First-principles data

At the GGA-PBEsol level, Ir2CoCuAl4 [C222, No. 21] (remark: without LO-TO splitting) shows a highest optical phonon frequency at Γ of 501 1/cm. At the PET-MAD-S 1.6 (machine-learned potential) level, Ti3MoGa2 [P4/mmm, No. 123] (remark: without LO-TO splitting) shows a highest optical phonon frequency at Γ of 281 1/cm. At the SevenNet-l3i5 (machine-learned potential) level, LaPdAuZn [R3m, No. 160] (remark: without LO-TO splitting) shows a highest optical phonon frequency at Γ of 171 1/cm. At the HSE level, mercury selenide [P3221, No. 154] (remark: without LO-TO splitting) shows a highest optical phonon frequency at Γ of 238 1/cm. In the lab, HgSe (F-43m) shows a highest zone-centre phonon of 133 cm⁻¹ (90 K, Raman scattering). At the GGA-PBEsol level, MgZnSSe [Pmm2] (remark: without LO-TO splitting) shows a highest optical phonon frequency at Γ of 343 1/cm. At the GGA-PBEsol level, Sr2RuGa [R3m, No. 160] (+1.5% biaxial strain in the (0001) plane, other dimensions held) (remark: without LO-TO splitting) shows a highest optical phonon frequency at Γ of 229 1/cm. According to GGA-PBEsol, NaIn2ClBr2 [I4/mmm, No. 139] (remark: without LO-TO splitting) has a highest optical phonon frequency at Γ of 208 1/cm. At the GGA-PBEsol level, ordered PtSi0.25Ge0.75 [Pmm2, No. 25] (on the lattice of Sn4SiGe3) (remark: without LO-TO splitting) shows a highest optical phonon frequency at Γ of 267 1/cm. At the GGA-PBEsol level, ordered Cs0.5Rb0.5LiZnO2 [C222, No. 21] (remark: without LO-TO splitting) shows a highest optical phonon frequency at Γ of 544 1/cm. At the GGA-PBEsol level, Mo3In [Pm-3n, No. 223] (remark: without LO-TO splitting) shows a highest optical phonon frequency at Γ of 241 1/cm. At the PET-MAD-S 1.6 (machine-learned potential) level, Ba2Ag2SeTeF2 [P4mm, No. 99] (-1.5% biaxial strain in the (100) plane) (remark: without LO-TO splitting) shows a highest optical phonon frequency at Γ of 258 1/cm. According to GGA-PBEsol, Nb3Mn [Cmmm, No. 65] (remark: without LO-TO splitting) has a highest optical phonon frequency at Γ of 245 1/cm. At the GGA-PBEsol level, CdLaAuGa [F-43m] (remark: without LO-TO splitting) shows a highest optical phonon frequency at Γ of 150 1/cm. At the rVV10 level, Hf2SnS2Se4 [P3m1, No. 156] (+2% uniaxial strain along [11-20]) (remark: without LO-TO splitting) shows a highest optical phonon frequency at Γ of 302 1/cm. According to GGA-PBEsol, BeZn2CdSeTe3 [Pm, No. 6] (remark: without LO-TO splitting) has a highest optical phonon frequency at Γ of 467 1/cm. According to GGA-PBEsol, Sr2MnO3 [Immm, No. 71] (remark: without LO-TO splitting) has a highest optical phonon frequency at Γ of 538 1/cm. At the PET-OMAD-S (machine-learned potential) level, Tl2Ga2AlAs5 [R3m, No. 160] (remark: without LO-TO splitting) shows a highest optical phonon frequency at Γ of 348 1/cm. According to PBE0, CsGeSbI6 [P312, No. 149] (remark: without LO-TO splitting) has a highest optical phonon frequency at Γ of 164 1/cm. According to r²SCAN, ordered Cd0.6Hg0.4Te [Imm2, No. 44] (remark: without LO-TO splitting) has a highest optical phonon frequency at Γ of 148 1/cm. At the r²SCAN level, SnB2TiO6 [R-3] (-1.6% biaxial strain in the (11-20) plane) (remark: without LO-TO splitting) shows a highest optical phonon frequency at Γ of 1241 1/cm. At the GGA-PBEsol level, GaB4P4Sb [Imm2, No. 44] (remark: without LO-TO splitting) shows a highest optical phonon frequency at Γ of 720 1/cm. According to HSE06+D3(BJ), LuFClI [R3m, No. 160] (remark: without LO-TO splitting) has a highest optical phonon frequency at Γ of 353 1/cm. At the r²SCAN level, aluminum niobate [F-43m, No. 216] (remark: without LO-TO splitting) shows a highest optical phonon frequency at Γ of 1049 1/cm. According to LDA, AlB2-type ScB2 [P6/mmm] (-1.6% biaxial strain in the (0001) plane) (remark: without LO-TO splitting) has a highest optical phonon frequency at Γ of 850 1/cm. According to Stillinger-Weber (force field), CdHg5Te6 [P3m1, No. 156] (+0.8% uniaxial strain along [0001]) (remark: without LO-TO splitting) has a highest optical phonon frequency at Γ of 197 1/cm. At the GGA-PBEsol level, AgPdSn2 [P4/mmm] (remark: without LO-TO splitting) shows a highest optical phonon frequency at Γ of 127 1/cm. According to r²SCAN, ordered HgS0.4Se0.2Te0.4 [R3m, No. 160] (remark: without LO-TO splitting) has a highest optical phonon frequency at Γ of 260 1/cm. At the r²SCAN level, MAX-phase niobium gallium carbide (+1.5% biaxial strain in the (0001) plane, other dimensions held) (remark: without LO-TO splitting) shows a highest optical phonon frequency at Γ of 610 1/cm. At the SOGGA level, CaMgZn2Al [I-4m2] (+0.75% biaxial strain in the (001) plane) (remark: without LO-TO splitting) shows a highest optical phonon frequency at Γ of 277 1/cm. At the PET-OMat-S (machine-learned potential) level, Sc2Ni2Si [Immm, No. 71] (remark: without LO-TO splitting) shows a highest optical phonon frequency at Γ of 379 1/cm. At the GGA-PBEsol level, RaMg2TeS2 [Immm, No. 71] (remark: without LO-TO splitting) shows a highest optical phonon frequency at Γ of 306 1/cm. At the HSE12s level, Co2CuAl3 [Cmmm, No. 65] (remark: without LO-TO splitting) shows a highest optical phonon frequency at Γ of 370 1/cm.